DFT results

compound & space group & case & theory & result & experiment \\
\hline
BaNbNO$_2$ & P4mm & - & DFT-r2SCAN & density 6.256 g/cm³; mean distance to the nearest neighbour 2.104 Å; lattice constant a 4.051 Å; lattice constant c 4.468 Å; mean distance from Ba to its 10 nearest neighbours 2.929 Å & - \\
iridium monoboride (IrB) & Pnma & - & DFT-PBEsol & density 15.18 g/cm³; mean distance to the nearest neighbour 2.095 Å; lattice constant a 5.757 Å; lattice constant b 3.830 Å; lattice constant c 4.030 Å; mean distance from the Ir site to its 7 nearest neighbours 2.327 Å & - \\
ZnY3N & Pm-3m & - & DFT-PBEsol & density 5.486 g/cm³; mean distance to the nearest neighbour 2.552 Å; lattice constant a 4.714 Å; mean distance from the Zn site to its 12 nearest neighbours 3.333 Å & - \\
Cd4PbSTe4 & R3m & - & DFT-r2SCAN & density 5.668 g/cm³; mean distance to the nearest neighbour 2.778 Å; lattice constant a 4.543 Å; lattice constant c 58.98 Å; mean distance from the Pb site to its 4 nearest neighbours 3.138 Å & - \\
In$_2$GeS & R$\bar{3}$m & - & DFT-r2SCAN & density 6.164 g/cm³; mean distance to the nearest neighbour 2.820 Å; lattice constant a 3.914 Å; lattice constant c 20.37 Å; mean distance from the In site to its 6 nearest neighbours 2.826 Å & - \\
barium titanium trisulfide (BaTiS$_3$) & C2/m & - & DFT-r2SCAN & density 3.992 g/cm³; mean distance to the nearest neighbour 2.588 Å; lattice constant a 11.78 Å; lattice constant b 6.782 Å; lattice constant c 5.895 Å; β of the conventional cell 96.13 ° & - \\
TiVB4 & P6/mmm & - & DFT-r2SCAN & density 4.841 g/cm³; mean distance to the nearest neighbour 1.934 Å; lattice constant a 3.004 Å; lattice constant c 6.235 Å; mean distance from the Ti site to its 12 nearest neighbours 2.360 Å & - \\
Sc$_4$HfCd & P4/mmm & - & DFT-r2SCAN & density 5.572 g/cm³; mean distance to the nearest neighbour 3.133 Å; lattice constant a 3.218 Å; lattice constant c 13.54 Å; mean distance from the Cd site to its 12 nearest neighbours 3.127 Å & - \\
HgZn$_2$S$_2$Te & P3m1 & - & DFT-r2SCAN & density 5.876 g/cm³; mean distance to the nearest neighbour 2.444 Å; lattice constant a 4.113 Å; lattice constant c 10.09 Å; mean distance from the Hg site to its 4 nearest neighbours 2.555 Å & - \\
CdSn2Te2Se & C2 & - & DFT-r2SCAN & density 6.438 g/cm³; mean distance to the nearest neighbour 2.932 Å; lattice constant a 7.586 Å; lattice constant b 13.03 Å; lattice constant c 7.594 Å; β of the conventional cell 109.9 ° & - \\
ilmenite sodium niobium oxide & - & - & DFT-r2SCAN & density 4.251 g/cm³; mean distance to the nearest neighbour 1.983 Å; lattice constant a 5.342 Å; lattice constant c 15.54 Å; mean distance from Na to its 6 nearest neighbours 2.401 Å & a = 5.343, c = 15.649 Å (time-of-flight powder neutron diffraction); NaNbO3 (natroniobite): density = 4.4 g/cm³ (natural mineral, specific gravity) \\
In$_4$PAs$_2$Sb & P$\bar{4}$m2 & - & DFT-r2SCAN & density 5.389 g/cm³; mean distance to the nearest neighbour 2.649 Å; lattice constant a 4.368 Å; lattice constant c 12.31 Å; mean distance from the In site to its 4 nearest neighbours 2.673 Å & - \\
InYAl$_4$ & P$\bar{3}$m1 & - & DFT-r2SCAN & density 4.356 g/cm³; mean distance to the nearest neighbour 2.858 Å; lattice constant a 5.649 Å; lattice constant c 8.597 Å; mean distance from the In site to its 16 nearest neighbours 3.266 Å & - \\
YbCu$_2$Si$_2$ & I4/mmm & - & DFT-r2SCAN & density 7.635 g/cm³; mean distance to the nearest neighbour 2.489 Å; lattice constant a 3.960 Å; lattice constant c 9.882 Å; mean distance from the Cu site to its 4 nearest neighbours 2.371 Å & a = 3.923, c = 9.987 Å (ThCr2Si2 type, powder, 300 K, X-ray diffraction) \\
La$_4$Ga$_2$Si$_3$Ge$_3$ & C2 & - & DFT-r2SCAN & density 6.011 g/cm³; mean distance to the nearest neighbour 2.646 Å; lattice constant a 6.248 Å; lattice constant b 14.12 Å; lattice constant c 6.245 Å; β of the conventional cell 91.30 ° & - \\
AuIn2 & Fm-3m & -0.75% uniaxial strain along [110] & DFT-r2SCAN & density 9.981 g/cm³; mean distance to the nearest neighbour 2.843 Å; shortest distance from Au to its first shell of neighbours 2.843 Å; longest distance from Au to its first shell of neighbours 2.849 Å; mean transverse strain 0.309 % & unstrained AuIn2 (Fm-3m): density = 10.3 g/cm³ \\